PBE gives Ag_{Ni} (site 2 of 2) in PtNi3Al4 in P4/mmm (8.33% Ag doping) a length of lattice vector a of 5.886 Å, a unit-cell parameter c of 3.024 Å, an average distance from the dopant site to its 8 nearest neighbors of 2.601 Å and a per-atom volume change ΔV/V0 of 2.307 %.
PBE+D3(BJ) predicts that P substituting for S (site 2 of 3) in ZrSnS3Se in P3m1 (1 in 12) (remark: doubtful) has a total spin magnetic moment of the cell of 0.315 Bohr magnetons and a max. atomic spin moment ms of 0.039 Bohr magnetons.
Experimentally, ScS (Fm-3m) has a volume of 17.23 Å³/atom (diffraction). MACE-MPA-0 (machine-learned potential) gives ScS in Immm an atomic volume of 17.6 A^3/atom.
Experiment gives ZrO2 (monoclinic, P21/c) a mean surface energy of 1.9 J/m² (surface enthalpy, derived from calorimetric data). PBEsol predicts that a monoclinic ZrO2(010) slab (10.4 Å slab) has a surface energy per unit area of 2.47 J/m^2.
PBEsol gives Ga2B4GeP5 in Cm (mid pair) a closest separation of the Ge atom pair of 4.125 Å.
In the lab, MoSSe (P3m1) shows an optical gap of 1.68 eV (film, 1 layer, photoluminescence). LDA (VWN) gives a nanosheet of MoSSe in P-3m1 (3 layers thick) a calculated Eg of 0.65 eV.
rev-vdW-DF2 gives a nanosheet of MnNiSe2 in R3m (4 layers thick) a near-Fermi-level density of states (DOS, window half-width ≈ 0.2 eV) of 0.525 states/eV per atom, a spin polarization P close to the Fermi level of 47.15 % and a max. atomic spin moment ms of 3.185 Bohr magnetons.
TPSS predicts that V3Al in Pm-3n has a max. atomic spin moment ms of 0.288 Bohr magnetons.
r2SCAN predicts that a (100) slab of PdNiGeSi (approximately 8 Å thick, indexed in the unit cell of the ordered structure) has a work function φ of 4.66 eV.
LDA gives a delafossite PdCoO2(11-20) slab (7.0 Å slab) a near-Fermi-level density of states (DOS, window half-width ≈ 0.2 eV) of 0.631 states/eV per atom.
PET-MAD-S 1.6 (machine-learned potential) gives TiNbC in P3m1 an atomic volume of 13.6 A^3/atom.
Experimentally, BN (cubic, F-43m) has an electron affinity of -0.3 eV. SCAN gives a nanosheet of BN in P-6m2 (3 layers thick) an EA of 1.12 eV.